compound, space group, case, theory, theoretical band gap [eV], expt.
chalcostibite CuSbS2, Pnma, -1.5% uniaxial strain along [100], HSE, 1.60, "unstrained CuSbS2 (Pnma): band gap 1.4 eV (powder, diffuse reflectance)"
tetragonal LiLa2CuO2S2, "P-4m2, no. 115", +1.6% equibiaxial strain in (100), evGW0@r2SCAN, 3.68, -
tetragonal calcium yttrium indium sulfide CaY2InS, "P4/mmm, no. 123", -, MS0, 0.00, -
rhombohedral rubidium iridium sulfide RbIrS2, "R3m, no. 160", -, GW (G₀W₀@r2SCAN), 2.13, -
In2SnS5, P1, -, HISS, 3.08, -
cubic barium zirconium lead oxide Ba4Zr3PbO12, "Im-3m, no. 229", -, AM05, 2.44, -
La6As3P, Cm, +1.5% uniaxial strain along [100], HISS, 0.00, -
cubic barium zirconium hafnium oxide Ba2ZrHfO6, "Fm-3m, no. 225", -, HSE, 4.92, -
marcasite FeS2, "Pnnm, no. 58", -, HSEsol, 2.24, -
orthorhombic Ti4LiCu intermetallic, "Cmmm, no. 65", in the Zr4LiCu lattice, GGA-PBEsol, 0.00, -
monoclinic Au2Al2SeS3, "Pm, no. 6", -, DD-RSH-CAM, 3.10, -
AgLaCuGa2, I-4m2, on the lattice of MgLaCuGa2, HSE, 0.00, -
B-V2O5, C2/c, -, r²SCAN, 1.64, V2O5 (phase not stated): optical gap 2.2 eV (undoped)
orthorhombic hafnium zirconium tantalum nitride HfZrTa2N4, "Pmm2, no. 25", -, AM05, 0.00, -
rhombohedral perovskite KNbO3, -, +1.6% equibiaxial strain in (11-20), WC, 2.34, -
triclinic GdSc5TeO12, "P1, no. 1", -, HISS, 6.47, -
CdI2-type HfSe2, -, -, sX-LDA, 0.75, band gap 1.13 eV (n-type)
monoclinic B4N3P, "Cm, no. 8", -1% equibiaxial strain in (001), evGW0@r2SCAN, 1.85, -
tetragonal silver zinc lead sulfide Ag2ZnPbS4, "I-4, no. 82", -1% equibiaxial strain in (001), HSE, 0.81, -
K2NiF4-type Ba2ZrO4, -, -1.5% equibiaxial strain in (001), HSE, 4.76, -
pseudobrookite-type Al2TiO5, -, uniaxial [010] strain of -2.4%, GGA-PBEsol, 2.98, -
rhombohedral BaTiO3, R3m, -, RS-DDH, 3.89, "BaTiO3 (tetragonal, P4mm): band gap 3.2 eV"
BaMgCu2P2, P-3m1, +1% biaxial strain in the (11-20) plane, BEEF-vdW, 0.00, -
monoclinic Pb4Cd2S3Se3, "C2/m, no. 12", uniaxial [010] strain of +0.75%, M06-HF, 5.61, -
trigonal strontium molybdenum fluoride SrMoF6, "P312, no. 149", -, HLE17, 0.00, -
monoclinic Cd3Zn2Se4Te, "Cm, no. 8", -, GGA-PBEsol, 0.53, -
LuBiO4, P2/c, -, ωB97X, 6.71, -
rhombohedral CaAl2B2O7, "R32, no. 155", 8 GPa, r²SCAN, 5.58, -
tetragonal rhodium palladium arsenide RhPdAs, "P4/nmm, no. 129", -, r2SCAN+SOC, 0.00, -
rhombohedral potassium lead mercury chloride K2PbHgCl6, "R3, no. 146", -, LAK, 2.48, -
Sc2NiPd, P4/mmm, -, r²SCAN, 0.00, -
rhombohedral NaYPoTe, "R-3m, no. 166", -, HSE, 1.56, -